Calculated properties

1. In2GaP3 (P3m1), (11-20) surface, 6.1 Å film: PBE0@PBE ionization potential (IP) 6.03 eV
2. ordered In0.4Ga0.2Al0.4Sb (R3m), (11-20) facet, 4.5-Å-thick slab: PBE ionization potential (IP) 4.95 eV
3. B2 RuTi (Pm-3m), (110) surface, 4.4 Å film: PBE N(E) within ~0.2 eV of E_F 0.783 states/eV per atom
4. ordered PtSeTe0.25S0.75 (P3m1): PBE+D3(BJ) crystal density 9.344 g/cm3, average nearest-neighbor distance 2.469 Å, lattice constant a 7.461 Å, lattice constant c 4.866 Å, average distance from Te to its 3 nearest neighbors 2.652 Å, average distance from S to its 3 nearest neighbors 2.425 Å
5. AuCuSn8 (C222), (010) facet, 17.7-Å-thick slab: PBE average nearest-neighbor distance 2.788 Å, slab thickness between the outermost nuclei 14.57 Å, minimum interatomic distance 2.724 Å
6. rhombohedral Bi2Se3, nanosheet, 2-layer-thick film: PBE ionization potential (IP) 5.58 eV
7. AlGaO3 (R32), germanium-on-gallium substitution (GeGa), 1-in-8 replacement: PBEsol substitution energy 2.81 eV
8. ordered Ga0.2Al0.8P0.6Sb0.4 (R3m), (11-20) facet, 8.1-Å-thick slab: PBE ionization potential (IP) 5.18 eV
9. WZ AsGa: PBE (remark: doubtful: it includes the strain energy of another functional's geometry) formation energy from the elements -0.33 eV/atom; vs expt.: AsGa (F-43m): formation enthalpy = -17.7 kcal/mol, or -0.384 eV/atom (298 K)
10. marcasite-type RuSb2 (Pnnm), Sn substituting for Sb, 25% Sn: PBEsol calculated energy gap between occupied and unoccupied states 0.000 eV
11. α-SnO (P4/nmm), sheet, 5 layers: LDA E_vac − E_CBM 4.12 eV; vs expt.: SnO (P4/nmm): electron affinity = 3.8 eV (printed film about 4 nm thick, UPS)
12. AuSi3Sr (I4mm), (100) facet, 4.4-Å-thick slab: PET-OMat-S (machine-learned potential) surface energy γ 0.65 J m-2
13. Al4PtZn, thin (100)-oriented layer, approx. thickness 9 Å, In instead of the outermost Al: LDA vacuum work function 4.46 eV
14. Al6As3P2Sb (P31m), (10-10) facet, 18.1-Å-thick slab: PBE ionization potential (IP) 5.24 eV
15. ordered InP0.6As0.4 (Cm), silicon-on-arsenic substitution (SiAs) (site 1 of 2), 16.7% Si doping: r2SCAN calculated widest gap in the density of states around E_F 0.583 eV, calculated energy gap between occupied and unoccupied states 0.000 eV; vs expt.: InP0.6As0.4 (alloy, F-43m): band gap = 0.93 eV (film, 4 K, photoluminescence)
16. B2 FeRh (Pm-3m): PBEsol lattice constant a 2.966 Å, crystal density 10.10 g/cm3, average nearest-neighbor distance 2.569 Å, minimum interatomic distance 2.569 Å; vs expt.: a = 2.99 Å (CsCl-type, powder, 298 K, 52.0 at.% Rh, annealed, faint traces of fcc phase, X-ray diffraction)
17. Sb2SeTe2 (R3m), nanosheet, 2-layer-thick film: HSEsol calculated bandgap 0.54 eV; vs expt.: bulk Sb2SeTe2 (alloy, R-3m): band gap = 0.42 eV (98 K, FTIR)
18. CNaO2 (P21/c), (001) facet, 20.8-Å-thick slab: r²SCAN+rVV10 (remark: doubtful: it includes the strain energy of another functional's geometry) surface energy γ 2.01 J m-2
19. HfO4W (P21), neutral oxygen monovacancy (VO) (site 4 of 4), calculated in a cell of 24 atoms: PBEsol calculated energy gap between occupied and unoccupied states 0.046 eV
20. AuPt (P-6m2), lithium-on-gold substitution (LiAu), 1-in-18 replacement: PBEsol substitution energy -1.75 eV
21. Ta5Sb4 (I4/m): PET-OMAD-S (machine-learned potential) formation energy from the elements -0.20 eV/atom
22. hexagonal CrSi2, (0001) facet, 4.2-Å-thick slab: PBEsol maximum site-projected spin moment 1.437 μB
23. CeFeNiSi (Cmcm), (001) surface, 6.0 Å film: PBE (remark: doubtful) vacuum work function 3.76 eV
24. WMoS4 (Pmma), sheet, 1 layer: rev-vdW-DF2 calculated bandgap 1.77 eV; vs expt.: WMoS4 (alloy, P63/mmc): optical gap = 1.87 eV (1 layer, reflectance contrast at room temperature)
25. TaNbCo6 (Fm-3m), Zr substituting for Ta, 1 in 4: r2SCAN N(E) within ~0.4 eV of E_F 0.869 states/eV per atom
26. Ag3Rh (Cmmm): PBEsol formation energy from the elements 0.18 eV/atom
27. Bi3SbTe6 (Cm): LDA (remark: doubtful: the gap is so narrow that the bands may be crossed or inverted) calculated bandgap 0.14 eV
28. ordered Bi2S1.5Se1.5 (C2/m), nanosheet, 1-layer: PBE+D3 (remark: doubtful: it includes the strain energy of another functional's geometry) formation energy from the elements -0.37 eV/atom
29. orthorhombic ZnGeN2 (Pna21), (100) surface, 8.2 Å film: PBEsol ionization potential (IP) 5.61 eV
30. GaBAs2 (R3m), neutral Ga vacancy, 28-atom cell: PBE average displacement of first-nearest-neighbor atoms away from the defect site -0.315 Å, largest displacement of a host atom 0.417 Å
31. Ti4Nb3Al9 (P4/mmm), neutral Al vacancy (next to 8 Al and 4 Ti), 32-atom cell: PBE N(E) within ~0.4 eV of E_F 0.642 states/eV per atom
32. PtSSe3Sn (P3m1), phosphorus-on-selenium substitution (PSe) (site 1 of 3), 1-in-12 replacement: optB88-vdW (remark: doubtful: it includes the strain energy of another functional's geometry) substitution energy 0.52 eV